| crystal | space group | case | functional | result | measured |
|---|---|---|---|---|---|
| MnMoIr6 | P-6m2 | spins up-up-down | rev-vdW-DF2 | maximum atom-resolved spin moment 2.615 μB; energy difference ΔE with respect to the FM-initialised solution 66.69 meV per Mn atom | - |
| Pb2CoTeO6 | R-3 | +2.4% uniaxial strain along [0001] | r2SCAN | maximum atom-resolved spin moment 2.698 μB; ΔE vs. the undeformed cell 3.702 meV atom⁻¹; uniaxial stress σ (positive in tension) 3.964 GPa | unstrained Pb2CoTeO6 (monoclinic ordered double perovskite, P21/c): ordered moment 2.43 μB (for Co, 5 K, neutron powder diffraction) |